Simulation summary

Formula, Space group, Method, Result
Sc2OsSn, P21/m, r2SCAN+rVV10, mean atomic volume 19.3 Å³/atom
NaMgF3, Cmcm, "a hybrid's calculation of manganese's light (HSE06 ΔSCF on r2SCAN+U's structure, scaled to measurement)", photon energy of Mn(II) emission 2.004 eV